When the (100) facet of ordered NiGe$_{0.5}$Si$_{0.5}$ (space group P2$_1$, No. 4) (4.5 Å film) is calculated with PBE (remark: doubtful: it includes the strain energy of another functional's geometry), the surface energy σ is 0.51 J m⁻².
When the (11$\bar{2}$0) facet of ordered Mg$_{0.2}$Zn$_{0.8}$S (space group R3m, No. 160) (3.9 Å film) is calculated with PBE, the surface energy σ is 0.33 J m⁻².
We ran HSE06+D3(BJ) on the (110) surface of chalcopyrite CuInSe2 (space group I-42d) (8.3 Å film) (remark: doubtful: differences from other cells or methods may come from unequal k-meshes, smearings or other settings) and found that its calculated lowest direct band-gap energy E$_{dir}$ is 1.493 eV. Measurements on bulk CuInSe2 (chalcopyrite, I-42d) find a band gap of 0.98 eV.
When MgCuZn (space group Imma) is calculated with PBEsol, the lattice constant a is 4.994 Å, the length of lattice vector b is 5.040 Å and the unit cell dimension c is 7.023 Å.
When the (11$\bar{2}$0) facet of BaGeF$_6$ (barium hexafluorogermanate) (space group R$\bar{3}$m, No. 166) (11.2 Å film) is calculated with PBE, the ⟨d$_{NN}$⟩ is 1.958 Å, the separation of the film's two opposite outermost atomic planes is 10.09 Å and the minimum distance between any two atoms is 1.811 Å.
When the (100) facet of Ga$_2$Ta$_3$ (space group P4/mbm, No. 127) (3.4 Å film) is calculated with PET-OMAD-S (machine-learned potential), the surface energy σ is 2.74 J m⁻².
We ran HSE06 on a Ga substitutional on Cd in a sheet of CdI$_2$ (cadmium iodide) (1 in 12) and found that its calculated largest energy gap near the Fermi level is 1.329 eV, its calculated energy gap between occupied and unoccupied states is 0.807 eV, its net μ$_{spin}$ per cell is 1 μ_B and its highest spin moment of any atom is 0.333 μ_B.
We ran PBEsol on a C substitutional on N (site 4 of 4) in alpha-silicon nitride (1 in 16) and found that its lattice constant a is 7.812 Å, its unit cell dimension c is 5.639 Å, its ⟨d$_{NN}$⟩ (dopant site, 3-fold coordination) is 1.813 Å and its per-atom volume change ΔV/V$_0$ is 1.016 %.
When a Li substitutional on Ta (next to 4 Nb and 4 Ta) in ordered Ta$_{0.75}$Nb$_{0.25}$ (space group Fm$\bar{3}$m, No. 225) (1 in 24) is calculated with PBEsol, the ΔE$_{sub}$ is 1.49 eV.
When the (100) facet of K$_2$HgO$_2$ (space group I4/mmm, No. 139) (7.8 Å film) is calculated with PBE, the VBM depth below vacuum is 2.77 eV.
We ran PBEsol on cubic titanium carbide and found that its lattice constant a is 4.294 Å. Measurements on TiC (Fm-3m) find a = 4.32 Å.
When ordered Ba$_{0.5}$Sr$_{0.5}$Zr$_{0.5}$Ti$_{0.5}$O$_3$ (space group F$\bar{4}$3m, No. 216) is calculated with PBEsol, the crystal density is 5.753 g/cm3, the ⟨d$_{NN}$⟩ is 2.157 Å, the lattice constant a is 8.098 Å, the average distance between Ba and its 12 nearest neighbours is 2.864 Å and the average distance between Sr and its 12 nearest neighbours is 2.864 Å.